DFT results

crystal & space group & case & method & theoretical band-gap energy [eV] & experiment \\
\hline
Cu$_2$MgGeSe$_4$ & I-4 & - & N12-SX & 1.41 & - \\
Ru$_2$Co$_2$GeSi & P4mm & constrained to the Co$_2$Ni$_2$GeSi lattice & PBEsol+DMFT & 0.00 & - \\
TiCo$_6$Si$_4$ & P-6m2 & 2 GPa & DFT (r2SCAN) & 0.00 & - \\
NiPt$_2$Ti$_2$ZrGe$_3$ & Cm & - & M06-2X & 2.83 & - \\
Al$_6$NiRhCo$_4$ & Imm2 & -0.5% strain applied along the [001] axis & HSE12s & 0.00 & - \\
Bi$_2$Si$_3$O$_9$ & P6$_3$/m & -2.4% strain applied along the [1-100] axis & hybrid DFT (HSE06) & 4.99 & - \\
H2TeNF5 & P2_1, no. 4 & - & rev-vdW-DF2 & 2.37 & - \\
Ti$_3$TaSiC$_2$ & Cmcm & - & hybrid DFT (HSE06) & 0.00 & - \\
CBrN & P4/nmm & 0.5 GPa & vdW-DF3-opt1 & 4.53 & - \\
bismuthinite (bismuth sulphide) & - & uniaxial [001] strain of -3%, laterally clamped & r2SCAN+D3(BJ) & 1.55 & unstrained Bi2S3 (orthorhombic, Pnma): band gap = 1.3 eV \\
InPd$_2$Zr$_2$P & I-42d & biaxially strained by +2.25% in the (100) plane & hybrid DFT (HSE06) & 0.51 & - \\
BiTiSrNaO$_6$ & F-43m & - & DD-r2SCANH & 3.02 & - \\
LaScAl2O6 & P4/mmm & at 9 GPa & hybrid DFT (HSE06) & 3.52 & - \\
CoSnBr6 & R-3 & - & hybrid DFT (HSE06) & 1.98 & - \\
Sc$_2$CsRbS$_4$ & P-6m2 & - & BLYP & 1.73 & - \\
VTe$_3$ & P2$_1$/m & - & rev-vdW-DF2 & 0.00 & - \\